DFT results

HCoO2 in #36
functional: optPBE-vdW
atomic volume: 8 Å3/atom
measured: HCoO2 (P63/mmc): volume = 7.77 Å³/atom (diffraction)

antiperovskite Mn4N in Pm-3m, at 6 GPa
functional: r2SCAN
atomic volume: 12 Å3/atom
measured: Mn4N (Pm-3m) at ambient pressure: volume = 11.57 Å³/atom (diffraction)

CaSnN2 in #122
functional: PBEsol
remark: without LO-TO splitting
ω_max(Γ): 646 cm^-1

Zr3In in #194
functional: LDA
remark: without LO-TO splitting
ω_max(Γ): 207 cm^-1

SrPt2Zn3 in P6/mmm
functional: LDA
density of states N(E) averaged over approximately EF ± 0.2 eV: 0.351 states/eV per atom

NaAsS2 in Cc
functional: r2SCAN
unit-cell edge length a: 12.65 Å
cell length b: 5.776 Å
length of lattice vector c: 5.646 Å
mass density: 2.834 g/cm3
⟨dNN⟩: 2.384 Å
lattice parameter β (conventional cell): 113.0 degrees
measured: NaAsS2 (monoclinic, P21/c): density = 2.86 g/cm³ (directly measured density)

SbInF6 in R-3
functional: PBEsol
CBM effective mass: 0.58 m₀

delafossite ScCuO2 in #166
functional: r2SCAN
wavenumber of the lowest-lying optical phonon at the Brillouin zone centre (negative if imaginary): 133.3 cm^-1
isotropic average of the lattice thermal conductivity tensor at 300 K: 25.59 W/mK
κL perpendicular to c at 300 K: 21.82 W/mK
lattice thermal conductivity κL along c at 300 K: 33.13 W/mK
κl,avg (300 K, no isotope scattering): 26.23 W/mK

Zr3V3C5N in #123, with the lattice vectors of Ti3V3C5N
functional: r2SCAN+D3(BJ)
calculated energy gap: 0.0 eV

ordered AlAs0.8Sb0.2 in #160
functional: r2SCAN
formation energy: -0.5 eV per atom

strontium aluminate (SrAl2O4) in #62, at a pressure of 10 GPa
functional: SevenNet-0 (machine-learned potential)
atomic volume: 10 Å3/atom
measured: SrAl2O4 (P21) at ambient pressure: volume = 13.71 Å³/atom (diffraction)

CdHg5S4Te2 in P3m1
functional: PBEsol
elastic stiffness coefficient c44: 12.03 GPa
Poisson's ratio νH in the Hill approximation: 0.374
aggregate compressional wave velocity VP: 3.080 km s⁻¹
S-wave velocity of the polycrystalline material: 1.381 km s⁻¹
Debye temperature derived from elastic moduli: 152.6 K

NbMoSi2 in #156
functional: r2SCAN
atomic volume: 16 Å3/atom

Pt2Ag3 in R-3m
functional: EAM (force field)
isotropic shear modulus μ (Hill approximation): 49.19 GPa
Young's modulus (Voigt–Reuss–Hill average): 133.7 GPa
elastic stiffness coefficient c11: 284.8 GPa
elastic stiffness coefficient c12: 152.2 GPa
elastic stiffness coefficient c13: 106.9 GPa
elastic stiffness coefficient c33: 183.2 GPa

BaCdTiSe4 in #125
functional: SevenNet-0 (machine-learned potential)
isotropic shear modulus μ (Hill approximation): 8.14 GPa
Young's modulus (Voigt–Reuss–Hill average): 21.33 GPa
elastic stiffness coefficient c11: 30.74 GPa
elastic stiffness coefficient c12: 12.32 GPa
elastic stiffness coefficient c13: 11.58 GPa
elastic stiffness coefficient c33: 36.24 GPa

MgScCu2 in #225
functional: HSE06
bulk modulus B: 79 GPa